Within HSE06 hybrid DFT, the Sb_Si defect in silica (I-42d, #122) (on 1 of 16 sublattice sites) is found to have a calculated widest gap near the Fermi level of 3.322 eV, a calculated gap between filled and empty levels of 1.659 eV, a net spin moment of the cell of 1 μB and a largest spin moment on one atom of 0.162 μB. In the lab, undoped SiO2 (phase not stated) shows a band gap of 9.0 eV (indirect). The (110) surface of In2SnS (I-42d) (6.6 Å film) was studied in DFT (PBEsol), where its calculated band gap equals 0.00 eV. The (100) surface of Fe2ZnAl (I-4m2) (3.6 Å film) was studied in r2SCAN meta-GGA, where its work function equals 3.97 eV. The (100) surface of SnGe4 (I41/a) (9.2 Å film, hydrogen-capped) was studied in HSE06 hybrid DFT, where its ionization potential equals 5.06 eV. the Y2Ge3N4O3 (100) surface (P-42_1m, #113) (d_slab = 11.7 Å) was studied in DFT (PBEsol), where its electron affinity equals 3.38 eV. the KTlCdSnTe4 (010) surface (I222, #23) (d_slab = 12.6 Å) was studied in HISS, where its calculated smallest direct gap equals 2.281 eV. The Ge_P defect in Ga4PAs3 (P-4m2, #115) (on 1 of 4 sublattice sites) was studied in HSE06 hybrid DFT, where its calculated widest gap near the Fermi level equals 1.431 eV and its calculated gap between filled and empty levels equals 0.000 eV. Measurements on Ga4PAs3 (alloy, F-43m) find a band gap of 1.72 eV (film, photoluminescence). The neutral N_i defect in Ti5GeSi2 (Fmmm, #69) (32 atoms/cell) was studied in r²SCAN+SOC, where its density of states within about 0.4 eV of the Fermi level equals 0.871 states/eV per atom. Y2Co2Sn (P2/m, #10) was studied in DFT (PBEsol), where its volume equals 19.6 Å³/atom. The (100) surface of AgCuIn2Se4 (I-42m) (11.8 Å film) was studied in HLE16, where its ionization potential equals 6.83 eV. Pb3GeSe6 (Pm, #6) was studied in rev-vdW-DF2, where its formation energy equals -0.28 eV/atom. Within HSE06 hybrid DFT, Zn3AsPO8 (P1) is found to have an electron effective mass of 0.40 m_e.